First-principles data

compound  space group  case  observed  method  remark  result
wurtzite BeTe  P63mc  -2.25% biaxial strain in the (0001) plane  unstrained BeTe (zinc blende, F-43m): smallest direct gap = 4.1 eV (300 K, optical reflection)  WC  -  calculated minimum direct band gap 3.023 eV
sinoite (Si₂N₂O)  -  +0.5% biaxial strain in the (001) plane  unstrained Si2N2O (Cmc21): volume = 11.76 Å³/atom (diffraction)  PET-OMat-S (machine-learned potential)  -  mean atomic volume 12 Å^3/atom
Cd2Hg2STe3  Pm  -1.2% biaxial strain in the (100) plane  -  Stillinger-Weber (force field)  -  mean atomic volume 31 Å^3/atom
monoclinic Ta₄Se₅S₃  Cm, No. 8  -  -  rev-vdW-DF2  -  ΔEf -1.0 eV per atom
YHfFe2Co2  Imm2  -  -  PBE  -  ΔEf -0.2 eV per atom
tetragonal K₂SrH₂Br₂  P4/mmm, No. 123  at 8 GPa  -  PBE+D3(BJ)  -  calculated electronic band gap 2.6 eV
rhombohedral Ta₄SnSe₁₀  R3m, No. 160  +2.4% biaxial strain in the (0001) plane, other dimensions held  -  PBE+D3(BJ)  -  strain energy per atom 13.65 meV/atom; ⟨σ∥⟩ (tension positive) 4.166 GPa
orthorhombic CoB  Cmcm, No. 63  -1.2% uniaxial strain along [100]  -  PBE  without LO-TO splitting  ω_max(Γ) 673 cm^-1
Ti3V3Tl2C2  P-4m2  -  -  PET-OMat-S (machine-learned potential)  -  minimum optical phonon frequency ω_min at the Γ point (imaginary modes negative) 86.15 cm^-1
orthorhombic SnSiO₄  Pmma, No. 51  -  -  r2SCAN  -  electron effective mass m* 0.55 m_0
rocksalt YAs  Fm-3m, No. 225  -  -  CHGNet 0.3.0 (machine-learned potential)  -  bulk modulus 66 GPa
SnSi2  P3m1  -  -  LDA  -  G_Hill 47.64 GPa; polycrystalline Young's modulus (Hill) 117.5 GPa; elastic stiffness coefficient c11 141.1 GPa; elastic stiffness coefficient c12 42.15 GPa; elastic stiffness coefficient c13 34.62 GPa